Computed values

Task: estimate the HSE06@PBE result for the (100) surface of GaAlAs2 (space group Pmn21) (10.1 Å film).
Answer: theoretical minimum direct band gap 1.437 eV

Task: estimate the HSE06@PBE result for a sheet of HgSbS3 (space group P-1) (1 layer).
Answer: theoretical minimum direct band gap 2.190 eV

Task: estimate the r2SCAN result for the (010) surface of orthorhombic Ag2SO4 (space group Fddd) (11.3 Å film).
Answer: theoretical minimum direct band gap 1.889 eV

Q: What does PBE+D3(BJ) give for zinc-blende BP(110) surface (d_slab = 9.6 Å)?
A: The theoretical minimum direct band gap is 1.542 eV.
Measurements on BP (F-43m) find a smallest direct gap of 4.25 eV (film, photo- and electroreflectance).

Q: What does HSE06@PBE give for InGa2P3 (space group P3m1)?
A: The theoretical minimum direct band gap is 1.824 eV.

Task: estimate the HSE06@PBE result for β-Ge3N4(0001) surface (d_slab = 6.2 Å).
Answer: theoretical minimum direct band gap 2.191 eV

Task: estimate the HSE06 result for MgCd2ZnS4 (space group P3m1).
Answer: theoretical minimum direct band gap 2.686 eV

Task: estimate the PBEsol result for MgCdS2 (space group P3m1).
Answer: theoretical minimum direct band gap 2.001 eV

Q: What does HSE06@PBE give for SiO2(100) surface (space group I41/amd) (d_slab = 3.5 Å)?
A: The theoretical minimum direct band gap is 7.170 eV.
As measured, bulk SiO2 (P42/mnm) has an optical gap of 8.75 eV (single crystal, 290 K, optical absorption threshold).

Task: estimate the MS2 result for a sheet of WMoO6 (space group Amm2) (1 layer).
Answer: theoretical minimum direct band gap 0.978 eV

Task: estimate the PBE result for InAlN2 (space group R3m).
Answer: theoretical minimum direct band gap 0.868 eV
In experiments on Al0.5In0.5N (alloy, wurtzite, P63mc), the optical gap is 2.56 eV (film, sputtered on sapphire, degenerate n-type 10^20-10^21 cm-3, Burstein-Moss shifted).

Q: What does HSE06 give for an ultrathin sheet of BiSbSTe2 (space group R3m) (2-layer slab)?
A: The theoretical minimum direct band gap is 0.807 eV.

Q: What does PBE+D3 give for Sb2S3 (space group R-3m)?
A: The theoretical minimum direct band gap is 0.207 eV.
In the lab, Sb2S3 (Pnma) shows a smallest direct gap of 1.72 eV (single crystal, direct, optical absorption).

Q: What does MS2 give for CsLi2Cl3 (space group Cmcm)?
A: The theoretical minimum direct band gap is 6.334 eV.

Q: What does HSE06@PBE give for an ultrathin sheet of WMoS4 (space group Cm) (2-layer slab)?
A: The theoretical minimum direct band gap is 2.248 eV.
In the lab, bulk WMoS4 (alloy, P63/mmc) shows a smallest direct gap of 1.92 eV (80 K, reflectance).

Task: estimate the PBE+D3 result for InAlO3(11-20) surface (space group R3c) (d_slab = 10.3 Å).
Answer: theoretical minimum direct band gap 1.869 eV